BaLa3Pd (Pm-3m) by r2SCAN meta-GGA => E_f -0.16 eV atom⁻¹
HfZr2S6 (R-3) by PET-OMat-S+D3(BJ) (machine-learned potential) => E_f -1.68 eV atom⁻¹
MgHg3Te4 (P-43m) by DFT-LDA => E_f -0.28 eV atom⁻¹
LiAu5Al (P4/mmm) by r²SCAN+SOC => E_f -0.36 eV atom⁻¹
AlBP2 (Pmc21) by PET-OMAD-S (machine-learned potential) => E_f -0.30 eV atom⁻¹
Ti3PtS4Se2Te2 (P1) by HSE06+D3(BJ) => E_f -1.09 eV atom⁻¹
AgZn2AlSe3S (Cm) by PET-MAD-S 1.6 (machine-learned potential) => E_f -0.83 eV atom⁻¹
RbCaSb (P4/nmm) by optPBE-vdW => E_f -0.88 eV atom⁻¹
Al7P2As2Sb3 (R3m) by PET-OMat-S (machine-learned potential) => E_f -0.32 eV atom⁻¹
PbBiO2I (I4mm) by HSE06 hybrid DFT => E_f -1.12 eV atom⁻¹
ordered Mg0.5Zn0.5Se (P3m1) by r2SCAN meta-GGA => E_f -1.14 eV atom⁻¹
Ta2TiN3 (Cm) by DFT-LDA (remark: doubtful: it includes the strain energy of another functional's geometry) => E_f -1.66 eV atom⁻¹
Ti4AlSiC2 (P-6m2) by MACE-MPA-0 (machine-learned potential) => E_f -0.78 eV atom⁻¹
Cs3HF2 (P-3m1) by DFT (PBEsol) => E_f -1.84 eV atom⁻¹
InTe-I by optB86b-vdW (remark: doubtful: it includes the strain energy of another functional's geometry) => E_f -0.27 eV atom⁻¹; vs lab value: formation enthalpy = -71.2 kJ/mol (298.15 K, direct synthesis in a calorimetric bomb)
Ca3SeC3 (Cmmm) by vdW-DF-C09 => E_f -0.60 eV atom⁻¹
ordered InSb0.5P0.5 (P-4m2) by DFT-LDA => E_f -0.10 eV atom⁻¹
ordered Ta0.5Nb0.5Co5 (C2/m) by r²SCAN+rVV10 => E_f -0.01 eV atom⁻¹
Rb2BaSnI6 (R3) by HSE06 hybrid DFT => E_f -1.48 eV atom⁻¹
L21 LuAu2In by DFT-LDA => E_f -0.71 eV atom⁻¹
K4HCl2Br (P2/m) by vdW-DF-cx => E_f -1.82 eV atom⁻¹
Mg2Nb2Zr (I4/mmm) by r2SCAN meta-GGA => E_f 0.16 eV atom⁻¹
Ga8PAs7 (R3m) by PET-OMat-S (machine-learned potential) => E_f -0.34 eV atom⁻¹
HfIrAuIn (F-43m) by DFT-LDA => E_f -0.47 eV atom⁻¹
CdGa2Se4 (P-42m) by r2SCAN meta-GGA => E_f -0.73 eV atom⁻¹
Tl3NbS4 (I-43m) by PET-OMAD-S (machine-learned potential) => E_f -0.62 eV atom⁻¹
Sr3BaS4 (Pm-3m) by DFT (PBEsol) => E_f -2.17 eV atom⁻¹
HfSi4C5 (P3m1) by r²SCAN+D3(BJ) => E_f -0.25 eV atom⁻¹
WSn3S5Se3 (Pm) by HSE06 hybrid DFT (remark: doubtful: it includes the strain energy of another functional's geometry) => E_f -0.32 eV atom⁻¹
Sc2Ni3Rh3B4 (Cmmm) by AM05 (remark: doubtful: it includes the strain energy of another functional's geometry) => E_f -0.62 eV atom⁻¹
LuZr3Al8 (P3m1) by HSE06 hybrid DFT => E_f -0.58 eV atom⁻¹
Cs2LiRhCl6 (P-3m1) by HSE06 hybrid DFT (remark: doubtful: it includes the strain energy of another functional's geometry) => E_f -1.64 eV atom⁻¹